{"formula": "BaSrHf₂O₆", "sg": "P4/mmm", "xc": "SevenNet-l3i5 (machine-learned potential)", "formation energy [eV per atom]": -3.38}
{"formula": "GeSiN₂O", "sg": "P2₁", "case": "+1% uniaxial strain along [010]", "xc": "DFT (PBEsol)", "lattice parameter a [Å]": 5.380, "unit-cell parameter b [Å]": 5.051, "c-axis length [Å]": 5.399, "mass density [g/cm^3]": 3.667, "mean NN distance [Å]": 1.709, "shortest O nearest-neighbour distance [Å]": 1.644}
{"formula": "YBiV2O8", "sg": "I-4m2", "case": "+3% biaxial strain in the (110) plane", "xc": "DFT (PBEsol)", "lattice parameter a [Å]": 7.169, "c-axis length [Å]": 6.518, "mass density [g/cm^3]": 5.246, "mean NN distance [Å]": 1.823, "shortest V nearest-neighbour distance [Å]": 1.718, "longest V bond length in the first coordination shell [Å]": 1.724}
{"formula": "ordered GaP₀.₅As₀.₅", "sg": "Pmn2₁", "xc": "DFT (PBEsol)", "atomic volume [Å³/atom]": 21.3}
{"formula": "CoCuSn₂", "sg": "P6̄m2", "xc": "DFT (PBE)", "lattice parameter a [Å]": 4.067, "c-axis length [Å]": 10.15, "mass density [g/cm^3]": 8.221, "mean NN distance [Å]": 2.572, "shortest Co nearest-neighbour distance [Å]": 2.454, "longest Co bond length in the first coordination shell [Å]": 2.649}
{"formula": "Co₄TiGe", "sg": "P6̄m2", "xc": "DFT-LDA", "remark": "doubtful: it includes the strain energy of another functional's geometry", "formation energy [eV per atom]": -0.25}
{"formula": "InAlO₃", "sg": "P6₃/mmc", "case": "+0.5% uniaxial strain along [0001]", "xc": "PBEsol0", "calculated band gap [eV]": 4.63}
{"formula": "Cs₂TiWI₆", "sg": "P3̄m1", "xc": "DFT (PBEsol)", "calculated band gap [eV]": 0.00}
{"formula": "NiAs-type AlAs", "xc": "PBEsol+D3(BJ)", "electronic density of states near the Fermi level (within about 0.2 eV) [states/eV per atom]": 0.188, "avg. Fermi velocity v_F [10⁵ m/s]": 6.831, "energy relative to zinc blende [meV per atom]": 91.80}
{"formula": "CdHgSTe", "sg": "P3m1", "case": "+0.8% biaxial strain in the (0001) plane", "xc": "DFT (PBEsol)", "lowest q = 0 optical phonon frequency ν_opt (minus sign if imaginary) [cm^-1]": 23.07}
{"formula": "Bi2Te", "sg": "P-3m1", "case": "+1.5% biaxial strain in the (0001) plane", "xc": "SevenNet-l3i5 (machine-learned potential)", "energy relative to the unstrained structure [meV per atom]": 2.357, "mean in-plane stress σ_∥ (positive = tensile) [GPa]": 0.694}
{"formula": "Ba₂TiRuO₆", "sg": "C2/m", "case": "on the lattice of Ba2PbRuO6", "xc": "DFT (PBE)", "calculated band gap [eV]": 0.00}
{"formula": "CoNiIn", "sg": "P3m1", "case": "+3% biaxial strain in the (0001) plane", "xc": "LAK", "electronic density of states near the Fermi level (within about 0.2 eV) [states/eV per atom]": 0.504, "spin polarization near E_F [%]": -36.63, "largest local magnetic moment (spin contribution) [μB]": 1.674}
{"formula": "RuPtMn2", "sg": "F-43m", "xc": "MACE-MPA-0 (machine-learned potential)", "remark": "not the ground state", "single-crystal elastic constant C11 [GPa]": 97.37, "single-crystal elastic constant C12 [GPa]": 179.2, "single-crystal elastic constant C44 [GPa]": 55.41}
{"formula": "KBaI₂Br", "sg": "P4/mmm", "xc": "DFT (PBEsol)", "remark": "doubtful", "harmonic average of the effective mass of holes over crystal directions [m_e]": 1.521}
{"formula": "SrSn₃O₄", "sg": "Cm", "xc": "rev-vdW-DF2", "atomic volume [Å³/atom]": 17.9}
{"formula": "CsSrBr₃", "sg": "Pnma", "case": "+3% biaxial strain in the (001) plane, other dimensions held", "xc": "DFT (PBE)", "remark": "doubtful", "harmonic average of the effective mass of holes over crystal directions [m_e]": 3.972}
{"formula": "Pt3NiGe2Si2", "sg": "Pm", "xc": "DFT (PBEsol)", "atomic volume [Å³/atom]": 14.8}
{"formula": "Fe", "sg": "Fm-3m", "observed": "Fe (Im-3m): volume 11.64 Å³/atom (10 K, diffraction)", "xc": "DFT (PBEsol)", "atomic volume [Å³/atom]": 9.9}
{"formula": "PdIn2", "sg": "R3m", "xc": "rSCAN", "electronic density of states near the Fermi level (within about 0.2 eV) [states/eV per atom]": 0.396, "avg. Fermi velocity v_F [10⁵ m/s]": 8.054}
{"formula": "FeNiB₂", "sg": "Amm2", "case": "-0.5% biaxial strain in the (001) plane", "xc": "DFT-LDA", "electronic density of states near the Fermi level (within about 0.2 eV) [states/eV per atom]": 0.440, "avg. Fermi velocity v_F [10⁵ m/s]": 3.151, "spin polarization near E_F [%]": 5.72, "largest local magnetic moment (spin contribution) [μB]": 1.063}
{"formula": "SiO₂", "sg": "C222₁", "case": "-3% biaxial strain in the (100) plane", "observed": "unstrained SiO2 (C2221): volume 15.08 Å³/atom (diffraction)", "xc": "r2SCAN meta-GGA", "atomic volume [Å³/atom]": 13.9}
{"formula": "Cd2SSe", "sg": "Cm", "xc": "WC", "atomic volume [Å³/atom]": 26.6}
{"formula": "ordered GeS₀.₁₂₅Se₀.₈₇₅", "sg": "Pm", "case": "+1.5% biaxial strain in the (001) plane", "xc": "rev-vdW-DF2", "electron effective mass [m_e]": 0.26}
{"formula": "Si₆Ge₅Sn", "sg": "Cm", "xc": "DFT (PBE)", "remark": "doubtful: the gap is so narrow that the bands may be inverted", "electron effective mass [m_e]": 0.07}
{"formula": "VWSi₄", "sg": "C2/m", "xc": "r2SCAN meta-GGA", "atomic volume [Å³/atom]": 13.0}
{"formula": "TaGeC2", "sg": "P63mc", "xc": "PET-MAD-S 1.6 (machine-learned potential)", "remark": "without LO-TO splitting", "highest optical phonon frequency at Γ [cm^-1]": 695}
{"formula": "NbW₂Mo₃", "sg": "Cmm2", "xc": "revPBE", "calculated band gap [eV]": 0.00}
{"formula": "InGaSeTe", "sg": "R3m", "case": "+1.5% biaxial strain in the (0001) plane, other dimensions held", "xc": "PET-OMAD-S+D3(BJ) (machine-learned potential)", "remark": "without LO-TO splitting", "highest optical phonon frequency at Γ [cm^-1]": 245}
{"formula": "cubic perovskite SrNbO₃", "case": "+1.6% uniaxial strain along [111]", "xc": "DFT (PBEsol)", "energy relative to the unstrained structure [meV per atom]": 1.509, "uniaxial stress (tension positive) [GPa]": 2.493}
{"formula": "KZn₂Al₂", "sg": "I4/mmm", "xc": "DFT-LDA", "remark": "without LO-TO splitting", "highest optical phonon frequency at Γ [cm^-1]": 285}
{"formula": "SrPbTiSnO6", "sg": "Pmm2", "xc": "r2SCAN meta-GGA", "lowest q = 0 optical phonon frequency ν_opt (minus sign if imaginary) [cm^-1]": -45.22}